* Ruddlesden-Popper Ba2SnO4 (I4/mmm), at 4.5 GPa: GGA-PBEsol average volume per atom 15.6 Å³/atom [observed: Ba2SnO4 (I4/mmm) at ambient pressure: volume 16.17 Å³/atom (diffraction)]
* indium nitride, at 6 GPa: GFN1-xTB (tight binding) average volume per atom 16.3 Å³/atom [observed: InN (P63mc) at ambient pressure: volume 15.39 Å³/atom (diffraction)]